PBE gives BVSi₂ in #160 (at 4 GPa) a mean atomic volume of 12 Å^3/atom.
PBE+D3(BJ) predicts that Sn₂TiTe₆ in #164 has a mean atomic volume of 29 Å^3/atom.
rigid-ion Morse (force field) gives Mg3Al2O6 in R3m (+0.8% biaxial strain in the (0001) plane) a mean atomic volume of 11 Å^3/atom.
LDA predicts that GeScSb₃S₇ in #156 (-2% uniaxial strain along [0001]) has a mean atomic volume of 21 Å^3/atom.
PET-OMAD-S (machine-learned potential) predicts that V₅B₂Si in #140 (+1% uniaxial strain along [110]) has a mean atomic volume of 11 Å^3/atom. In experiments on unstrained V5B2Si (I4/mcm), the volume is 11.38 Å³/atom (diffraction).
PBEsol gives HfCs₂S₃ in #11 (-1.5% uniaxial strain along [001]) a mean atomic volume of 28 Å^3/atom.
MACE-MPA-0 (machine-learned potential) gives Sn2Ge3Pb3 in P3m1 a mean atomic volume of 33 Å^3/atom.
MACE-MPA-0 (machine-learned potential) gives ZnHg₂Cd₂Te₅ in #160 (+0.75% biaxial strain in the (0001) plane) a mean atomic volume of 36 Å^3/atom.
PET-OMat-S (machine-learned potential) gives PZT 50/50 in #38 (+2% uniaxial strain along [010]) a mean atomic volume of 14 Å^3/atom.
MACE-MPA-0 (machine-learned potential) predicts that ZnZr₂ in #139 has a mean atomic volume of 20 Å^3/atom.
PET-OMAD-S (machine-learned potential) gives Li₅PS₄Cl₂ in #38 (+1% biaxial strain in the (001) plane) a mean atomic volume of 18 Å^3/atom.
PBEsol gives Cd₃Pd₃Sb₂ in #6 (+3% biaxial strain in the (010) plane) a mean atomic volume of 20 Å^3/atom.
PET-MAD-S 1.6 (machine-learned potential) predicts that Zr₆CN₃ in #146 (-3% biaxial strain in the (0001) plane) has a mean atomic volume of 14 Å^3/atom.
PET-OMat-S (machine-learned potential) gives strontium hafnate in #62 a mean atomic volume of 14 Å^3/atom.
PBEsol predicts that Ti₃Zr₂N₅ in #12 (at 4.5 GPa) has a mean atomic volume of 10 Å^3/atom.
MEAM (force field) predicts that Co₁₁Ti₅ in #99 (-0.8% biaxial strain in the (100) plane) has a mean atomic volume of 12 Å^3/atom.
PET-MAD-S 1.6 (machine-learned potential) predicts that zinc(II) oxide in #181 has a mean atomic volume of 11 Å^3/atom. When ZnO (P63mc) is measured, the volume is 11.90 Å³/atom (298 K, diffraction).
PBE+D3(BJ) predicts that cesium triiodide in #139 has a mean atomic volume of 42 Å^3/atom. When CsI3 (Pnma) is measured, the volume is 47.45 Å³/atom (diffraction).
rigid-ion Morse (force field) gives lithium metagermanate in #36 (-2.4% biaxial strain in the (001) plane) a mean atomic volume of 11 Å^3/atom. When unstrained Li2GeO3 (Cmc21) is measured, the volume is 10.66 Å³/atom (diffraction).
PBE gives Al₂NP in #156 (-2.4% biaxial strain in the (0001) plane) a mean atomic volume of 15 Å^3/atom.
PBEsol predicts that ScInCs₂H₆ in #225 has a mean atomic volume of 18 Å^3/atom.
SevenNet-l3i5 (machine-learned potential) predicts that TiSnC₂ in #166 has a mean atomic volume of 12 Å^3/atom.
PBE+D3(BJ) gives rocksalt sodium fluoride in #225 a mean atomic volume of 13 Å^3/atom. Experiment gives it a volume of 12.44 Å³/atom (303 K, diffraction).
r²SCAN+rVV10 predicts that BaZnF4 in Cmc21 has a mean atomic volume of 14 Å^3/atom. When it is measured, the volume is 14.93 Å³/atom (290 K, diffraction).
PBE predicts that Cs2CuGaI6 in Fm-3m has a mean atomic volume of 39 Å^3/atom.
PBE gives MnSr₃P₃ in #64 a mean atomic volume of 26 Å^3/atom.
r²SCAN+D3(BJ) predicts that SbBN2 in R3 has a mean atomic volume of 16 Å^3/atom.
GFN1-xTB (tight binding) predicts that SiGe₅ in #156 has a mean atomic volume of 24 Å^3/atom.
SevenNet-0 (machine-learned potential) gives cerium monoxide in #225 (-0.5% biaxial strain in the (111) plane) a mean atomic volume of 15 Å^3/atom.
MACE-MPA-0+D3(BJ) (machine-learned potential) gives SrC2-II in C2/c (-1% uniaxial strain along [001]) a mean atomic volume of 19 Å^3/atom. When unstrained SrC2 (C2/c) is measured, the volume is 19.25 Å³/atom (diffraction).
PBE+U gives MoCoMn₂O₆ in #146 a mean atomic volume of 11 Å^3/atom.
PET-OMAD-S (machine-learned potential) predicts that CuZr in Cm (-1.5% biaxial strain in the (010) plane) has a mean atomic volume of 17 Å^3/atom.